How well do first-principles methods describe CsSc(SeO3)2 (Pnma)?

Band gap
- calculated, DFT (LDA): 4.21 eV
- calculated, mTASK, on the r²SCAN structure: 5.74 eV
- calculated, DD-r²SCANH with spin-orbit coupling, on the r²SCAN structure: 7.45 eV
- calculated, DFT-PBE: 4.20 eV
- calculated, DFT-PBEsol: 4.24 eV
- calculated, r²SCAN+D4: 4.76 eV
- calculated, DFT-HSE06: 5.86 eV
- calculated, r²SCANh: 5.64 eV
- calculated, HISS, on the r²SCAN structure: 6.61 eV
- calculated, BEEF-vdW: 4.19 eV
- calculated, rev-vdW-DF2: 4.21 eV
- calculated, PBE0: 6.65 eV
- calculated, r²SCAN+D3: 4.75 eV
- calculated, DFT-r2SCAN: 4.76 eV
- experiment: 5.2 eV (optical gap, 298 K, UV-vis diffuse reflectance)

Volume
- calculated, r²SCAN+rVV10: 16.74 Å³/atom
- calculated, LAK: 17.51 Å³/atom
- calculated, DFT-HSE06: 17.89 Å³/atom
- calculated, DFT-PBE: 18.49 Å³/atom
- calculated, PBE0: 17.91 Å³/atom
- calculated, vdW-DF3-opt2: 16.94 Å³/atom
- calculated, DFT (LDA): 16.06 Å³/atom
- calculated, DFT-PBEsol: 17.24 Å³/atom
- calculated, vdW-DF2: 18.39 Å³/atom
- calculated, HSEsol: 17.06 Å³/atom
- calculated, AM05: 18.08 Å³/atom
- calculated, r²SCAN0: 17.22 Å³/atom
- calculated, DFT-r2SCAN: 17.41 Å³/atom
- calculated, revPBE+D3: 17.61 Å³/atom
- experiment: 17.12 Å³/atom (298 K, diffraction)